[BLYP] zinc-blende InP (F-43m): energy of formation = -0.29 eV per atom [experimental value: formation enthalpy -75 kJ/mol (298 K, thermochemical tables)]